{"formula": "cubic ordered Mg0.25Zn0.75O", "sg": "Pm-3m", "xc": "PBE", "calculated VBM–CBM gap [eV]": 1.0, "experiment": "Mg0.25Zn0.75O (alloy, wurtzite, P63mc): band gap = 3.8 eV (film, 300 K, optical absorption)"}
{"formula": "orthorhombic ordered Sn0.5Ge0.5N", "sg": "Ima2", "case": "(010) face, film thickness 11.5 Å", "xc": "HSE06+D3(BJ)", "calculated VBM–CBM gap [eV]": 1.2}
{"formula": "trigonal Cd2In2O5", "sg": "P-3m1", "case": "freestanding sheet, 2-layer", "xc": "HSE06@PBE", "calculated VBM–CBM gap [eV]": 1.8}
{"formula": "SeS2", "sg": "C2", "xc": "PBE+D3(BJ)", "calculated VBM–CBM gap [eV]": 1.4}
{"formula": "CsPbBr3", "sg": "I4/mcm", "case": "(100) surface, 8.3 Å film", "xc": "LDA", "calculated VBM–CBM gap [eV]": 2.5}
{"formula": "SiGe", "sg": "Cm", "case": "(010) surface, 4.0 Å film, hydrogen-capped", "xc": "HSEsol", "calculated VBM–CBM gap [eV]": 2.8, "experiment": "Si0.5Ge0.5 (alloy, amorphous): optical gap = 1.43 eV (film, hydrogenated a-Si,Ge:H, about 50 at.% Ge, magnetron sputtered, Tauc plot)"}
{"formula": "cubic Mg4SnSiO8", "sg": "F-43m", "xc": "HSEsol", "calculated VBM–CBM gap [eV]": 4.9}
{"formula": "trigonal MgGeN2 (magnesium germanium nitride)", "sg": "P3m1", "case": "(11-20) face, film thickness 16.0 Å", "xc": "vdW-DF-C09", "calculated VBM–CBM gap [eV]": 0.5, "experiment": "MgGeN2 (Pna21): band gap = 4.28 eV (film, optical transmittance)"}